Simulation summary

Ag$_2$Cu$_3$InSn$_2$ [Pm], +1% uniaxial strain along [010] by MACE-MPA-0 (machine-learned potential) → energy relative to the unstrained cell 0.251 meV/atom, uniaxial stress, positive in tension 0.433 GPa
delta-HfN by rev-vdW-DF2 → volume 11.5 Å³/atom; vs expt.: volume = 11.53 Å³/atom (diffraction)